In<sub>4</sub>Ag<sub>3</sub>Au in P3m1 (+2.4% uniaxial strain along [0001]) was studied in CHGNet 0.3.0 (machine-learned potential), where its V/N equals 22 Å³/atom.

Within MACE-MPA-0 (machine-learned potential), Hf2ZrTiO8 in Pmm2 (+1% biaxial strain in the (001) plane) is found to have a V/N of 20 Å³/atom.

SnSi<sub>5</sub> in P3m1 (-0.5% biaxial strain in the (0001) plane) was studied in GFN1-xTB (tight binding), where its V/N equals 23 Å³/atom.

MoVNbHfO<sub>8</sub> in Pmmm was studied in GGA-PBEsol, where its V/N equals 11 Å³/atom.

ZrHfPb<sub>2</sub>O<sub>6</sub> in P4/mmm (at 9 GPa) was studied in MACE-MPA-0+D3(BJ) (machine-learned potential), where its V/N equals 14 Å³/atom.

Within MACE-MPA-0 (machine-learned potential), Ti<sub>3</sub>CaSr<sub>2</sub>O<sub>9</sub> in Cmmm (+2% uniaxial strain along [010]) is found to have a V/N of 12 Å³/atom.

Experimentally, ZrO2 (P21/c) has a volume of 11.70 Å³/atom (diffraction). rutile-type zirconium dioxide in P4<sub>2</sub>/mnm was studied in GGA-PBE, where its V/N equals 13 Å³/atom.

In the lab, MgTa2O6 (P42/mnm) shows a volume of 11.38 Å³/atom (diffraction). trirutile-type magnesium tantalate was studied in GGA-PBE, where its V/N equals 12 Å³/atom.

Within r²SCAN, Au<sub>2</sub>Y in I4/mmm is found to have a V/N of 21 Å³/atom.

SnPbO<sub>2</sub> in P2<sub>1</sub>/m was studied in rev-vdW-DF2, where its V/N equals 19 Å³/atom.

Within LDA, TaNbRu6 in P4/mmm is found to have a V/N of 14 Å³/atom.

Experimentally, unstrained In2O3 (R-3c) has a volume of 12.61 Å³/atom (diffraction). Within CHGNet 0.3.0+D3(BJ) (machine-learned potential), In2O3 in Pbcn (-3.6% uniaxial strain along [001]) is found to have a V/N of 12 Å³/atom.

Within MACE-MPA-0+D3(BJ) (machine-learned potential), SnBi<sub>2</sub>CaO<sub>6</sub> in R-3 (+1.5% biaxial strain in the (0001) plane) is found to have a V/N of 15 Å³/atom.

Within PET-OMAD-S (machine-learned potential), phenacite-type germanium(IV) nitride (started as P63/m) is found to have a V/N of 12 Å³/atom.

Within GGA-PBEsol, Hf<sub>2</sub>N<sub>2</sub>O in I4/mmm (remark: doubtful) is found to have a V/N of 17 Å³/atom.

Within GGA-PBEsol, SbS<sub>2</sub>F in P4<sub>2</sub>/mmc is found to have a V/N of 28 Å³/atom.

BaBiO2Cl in Cmcm was studied in PET-OMat-S (machine-learned potential), where its V/N equals 23 Å³/atom.

Within r²SCAN, Ti<sub>2</sub>CaSrO<sub>6</sub> in I-42m (+0.5% uniaxial strain along [110]) is found to have a V/N of 12 Å³/atom.

Within r²SCAN, SrMg in Pm-3m is found to have a V/N of 37 Å³/atom.

Ni<sub>3</sub>Pt<sub>2</sub>Ge<sub>2</sub>Si<sub>3</sub> in P3m1 (at 3 GPa) was studied in GGA-PBEsol, where its V/N equals 15 Å³/atom.

Within LDA, SnGeO<sub>4</sub> in Cmmm is found to have a V/N of 10 Å³/atom.

Within PET-OMat-S (machine-learned potential), Ba<sub>4</sub>As<sub>3</sub> in I-43d (-4.5% uniaxial strain along [001]) is found to have a V/N of 35 Å³/atom.

When S (Fddd) is measured, the volume is 26.15 Å³/atom (293 K, diffraction). sulphur in C2/m was studied in LDA, where its V/N equals 16 Å³/atom.

Be<sub>3</sub>BaO<sub>4</sub> in P-62c was studied in MACE-MPA-0 (machine-learned potential), where its V/N equals 11 Å³/atom.